Within MACE-MPA-0+D3(BJ) (machine-learned potential), Ba3Y4O9 (R-3, no. 148) is found to have a mean atomic volume of 17 Å3/atom. Within DFT (LDA), cadmium(II) oxide (Fm-3m, no. 225) is found to have a mean atomic volume of 13 Å3/atom. In the lab, CdO (Fm-3m) shows a volume of 12.94 Å³/atom (diffraction). LaInSc2Te2 (P4mm) was studied in vdW-DF2, where its mean atomic volume equals 31 Å3/atom. K2RuZnC6N6 (Fm-3m) was studied in MACE-MPA-0 (machine-learned potential), where its mean atomic volume equals 19 Å3/atom. Within B3LYP, In2PBi (I-42d, no. 122) is found to have a mean atomic volume of 33 Å3/atom. Within HSEsol, Cs4Sr4AsPBi2 (I4mm, no. 107) is found to have a mean atomic volume of 44 Å3/atom. NaH3N3C3O3Cl (R3m, no. 160) was studied in r2SCAN+D4, where its mean atomic volume equals 13 Å3/atom. Within hybrid DFT (HSE06), ZnGa2 (Fm-3m, no. 225) is found to have a mean atomic volume of 19 Å3/atom. Within r2SCAN-L, BaAgAl6 (P4/mmm, no. 123) is found to have a mean atomic volume of 21 Å3/atom. Within DFT (PBEsol), Ag3SbTe3 (R3c, no. 161) is found to have a mean atomic volume of 27 Å3/atom. Within PET-MAD-S 1.6 (machine-learned potential), TiVMoRuN2 (C2) is found to have a mean atomic volume of 11 Å3/atom. TaNi2Al3 (P4/mmm, no. 123) was studied in hybrid DFT (HSE06), where its mean atomic volume equals 13 Å3/atom. NiCo2Si3 (P4/mmm, no. 123) was studied in PET-OMAD-S (machine-learned potential), where its mean atomic volume equals 11 Å3/atom. NbGa (Cmcm, no. 63) was studied in DFT (LDA), where its mean atomic volume equals 16 Å3/atom. Within PBEsol+D4, MgSe (P42/mnm) (+0.8% biaxial strain in the (100) plane) is found to have a mean atomic volume of 26 Å3/atom. Within DFT (r2SCAN), Ta2Mo (C2/m, no. 12) is found to have a mean atomic volume of 17 Å3/atom.